Calculated properties

| crystal | space group | method | result | measured |
|---|---|---|---|---|
| Sr2AlNbO6 | Fm-3m | HSE06 | E_f -3.10 eV per atom | - |
| L21 Co₂MnGa | - | r2SCAN | maximum on-site magnetic moment 2.95 Bohr magnetons; saturation magnetisation μ_0M_s 1.12 T; modulus of the electron spin polarization P(E_F) 20 %; E(lowest non-FM order) − E(FM) 26 meV per magnetic atom | ordered moment = 3 μB (L21, for Mn), saturation moment per atom = 1 μB (L21 full Heusler, single crystal, SQUID magnetometry) |
| KMgScSe₃ | R3m, No. 160 | HSE06 | calculated band-gap energy 2.57 eV | - |
| VFe₂B₂ | Pmmn, No. 59 | PBE | magnetic moment per atom 0.92 μB/atom | - |
| K₂NaGaP₂ | Ibam, No. 72 | HSE06 | calculated band-gap energy 2.20 eV | - |
| manganous acid | P1, No. 1 | r2SCAN+U | magnetic moment per atom 0.00 μB/atom | - |
| CsClO4 | I41/amd | HSE06 | V/N 19.5 Å³/atom | CsClO4 (F-43m): volume = 21.01 Å³/atom (diffraction) |
| Ba3Ge2O7 | C2 | HSE06 | calculated band-gap energy 5.56 eV | - |